Simulation summary

Ga2Al2PAs3 (space group Amm2) / r2SCAN / density: 4.200 g/cm3 / average distance from each atom to its closest neighbor: 2.415 Å / unit-cell edge length a: 3.976 Å / b lattice parameter: 7.952 Å / c: 11.23 Å / mean distance d_avg of the 4 nearest atoms from the As site: 2.446 Å
K2CoF2Br2 (space group C2/m), -1% biaxial strain in the (001) plane / HSE06 (remark: doubtful: two programs disagree under PBEsol) / theoretical band gap: 4.70 eV
GeTe3 (space group P4/mmm) / LDA (remark: without LO-TO splitting) / highest phonon wavenumber at q = 0 (without LO–TO splitting): 166 cm-1
ordered Hg0.25Mg0.75Te (space group Amm2), uniaxially strained by +2% along [001] / r2SCAN (remark: doubtful) / average high-frequency dielectric constant: 6.377 / static refractive index n(0) averaged over directions: 2.525
Sn4NiPd (space group P4/mmm) / HSEsol (remark: without LO-TO splitting) / highest phonon wavenumber at q = 0 (without LO–TO splitting): 180 cm-1
Sb3Al2N5 (space group I-4m2), using the In3Al2N5 cell parameters / PET-OMat-S (machine-learned potential) (remark: without LO-TO splitting) / highest phonon wavenumber at q = 0 (without LO–TO splitting): 747 cm-1
Ca3STe2 (space group I4/mmm), using the Sr3STe2 cell parameters / DD-r2SCANH / theoretical band gap: 3.38 eV
ordered Ga0.75Al0.25As0.25Sb0.75 (space group Pmm2) / SevenNet-0 (machine-learned potential) / ΔH_f: -0.21 eV/atom
Cu2OSe (space group Cc) / r2SCAN (remark: doubtful: the cells may differ in a second way, such as a distortion that only some of them made, so their differences needn't come from the stated change) / unit-cell edge length a: 6.884 Å / b lattice parameter: 6.886 Å / c: 6.026 Å
alpha-Mg2C3, (001)-plane biaxial strain: -3.6%, cell clamped out of plane / PBEsol (remark: without LO-TO splitting) / highest phonon wavenumber at q = 0 (without LO–TO splitting): 1808 cm-1
NbHfWO6 (space group P312) / LDA / ΔH_f: -2.83 eV/atom
L21 VGaFe2, -2.25% (001) biaxial strain / r2SCAN / atomic volume: 11.0 Å^3/atom
ordered InAs0.25P0.25Sb0.5 (space group I-4), +2% axial strain along [001] at fixed cross-section / PBEsol (remark: without LO-TO splitting) / highest phonon wavenumber at q = 0 (without LO–TO splitting): 290 cm-1
W5Sc (space group Cmmm) / r2SCAN / atomic volume: 16.4 Å^3/atom
InPtLi2 (space group F-43m) / PBEsol / atomic volume: 15.6 Å^3/atom
Ag5Sr (space group P6/mmm), -1.5% (11-20) biaxial strain / optB88-vdW / atomic volume: 21.6 Å^3/atom [lab value: unstrained Ag5Sr (P6/mmm): volume = 21.47 Å³/atom (diffraction)]
NiB (space group Pnma) / HSE06 / mean density of states in a window of roughly ±0.2 eV centred on E_F: 0.257 states/eV per atom
In3GaAs3Sb (space group Pm), +1.5% uniaxial strain along [001], other dimensions held / HISS+SOC / energy difference ΔE with respect to the unstrained lattice: 2.555 meV atom⁻¹ / uniaxial tensile stress (negative in compression): 1.806 GPa
SnZn2Te4 (space group P-42m) / OFR2 / atomic volume: 31.0 Å^3/atom
GeO2 (space group Pna2_1) / PBEsol (remark: doubtful: two programs disagree under PBEsol) / atomic volume: 15.6 Å^3/atom [lab value: GeO2 (P42/mnm): volume = 9.22 Å³/atom (diffraction)]
ordered HgS0.6Te0.4 (space group Imm2), using the Cd5S3Te2 cell parameters / BLYP+U / theoretical band gap: 0.00 eV
Cu3Ni (space group Pm-3m), using the NiPt3 cell parameters / r2SCAN / average distance from each atom to its closest neighbor: 2.724 Å / mean distance d_avg of the 12 nearest atoms from the Cu site: 2.724 Å
InB5P4As2 (space group P3m1) / PET-OMat-S (machine-learned potential) (remark: doubtful: the cell is unstable against strain in DFT) / single-crystal elastic constant C44: 2.82 GPa / Voigt-Reuss-Hill Poisson ratio ν_VRH: 0.333
PtSr2H4 (space group I4/mmm), (001)-plane biaxial strain: +2%, cell clamped out of plane / vdW-DF3-opt1 / energy difference ΔE with respect to the unstrained lattice: 3.633 meV atom⁻¹ / average in-plane stress (σ_xx + σ_yy)/2 (tensile > 0): 2.157 GPa